Compound; Space group; Case; Theory; Remark; Volume [Å³ per atom]; expt.
hexagonal-diamond Ge; -; +1.2% isotropic strain within the (0001) plane; Tersoff (force field); -; 23.1; unstrained Ge (Fd-3m): volume 22.64 Å³/atom (298 K, diffraction)
tetragonal ZrTiSe₄; No. 125; -; CHGNet 0.3.0 (machine-learned potential); -; 23.6; ZrTiSe4 (P2/m): volume 23.13 Å³/atom (diffraction)
rhombohedral AuInO₂; No. 166; -; DFT (r2SCAN); -; 14.8; -
hexagonal WReTe₄; No. 187; pressurized to 1 GPa; DFT-LDA; doubtful; 23.7; -
Heusler Ni2MgIn; Fm-3m; -; PET-OMat-S (machine-learned potential); -; 14.7; -
ZnGeO3; R3m; -; r2SCAN+D3(BJ); -; 11.4; -
rhombohedral SbFeNi₂O₆; No. 146; -; PET-OMat-S (machine-learned potential); -; 10.9; -
orthorhombic Pb₆W₂O₁₀Br₃Cl; No. 38; -; PET-OMat-S (machine-learned potential); -; 20.1; -
cubic Fe₄Co₃Pd; No. 229; uniaxial strain ε = -1.5% along [111]; EAM (force field); -; 11.7; -
monoclinic Zn₄SSe₃; No. 8; -; MACE-MPA-0 (machine-learned potential); -; 22.9; -
ThCr2Si2-type BaRh2As2; I4/mmm; +2% uniaxial strain along [100]; PET-MAD-S 1.6 (machine-learned potential); -; 21.7; -
trigonal SrZn₂As₂; No. 164; -; PET-OMAD-S (machine-learned potential); -; 21.8; -
L21 FeCo₂In; -; -; DFT (PBE); -; 13.3; volume 11.67 Å³/atom (diffraction)
trigonal CdZn₅Se₆; No. 156; -; r2SCAN+rVV10; -; 23.4; -
tetragonal Sr₂HfZrO₆; No. 87; -1% isotropic strain within the (110) plane; DFT (PBE); -; 13.9; -
monoclinic Ta₂NbVO₁₀; No. 6; -; DFT (r2SCAN); -; 13.4; -
Sc2InAlN4; R-3m; -1.2% biaxial strain in the (0001) plane; DFT (PBEsol); -; 10.6; -
rhombohedral ScAlO₃; No. 161; uniaxial strain ε = -3.6% along [0001]; SevenNet-l3i5+D3(BJ) (machine-learned potential); -; 9.6; unstrained ScAlO3 (Pnma): volume 9.30 Å³/atom (293 K, diffraction)
trechmannite (AgAsS₂); -; -; DFT (PBEsol); -; 20.5; volume 21.44 Å³/atom (diffraction)
Na2CoCrO4; P-3m1; -; DFT (PBE); -; 10.1; -
tetragonal HfGeO₄; No. 113; -; AM05; -; 10.9; HfGeO4 (I41/a): volume 10.34 Å³/atom (diffraction)
BAs; Fm-3m; -; DFT (r2SCAN); -; 12.2; BAs (F-43m): volume 13.63 Å³/atom (diffraction)
orthorhombic TaNbAsP; No. 25; -0.75% isotropic strain within the (001) plane; MACE-MPA-0 (machine-learned potential); -; 16.4; -
rhombohedral Ga₇P₄As₃; No. 160; -; DFT (PBE); -; 22.1; -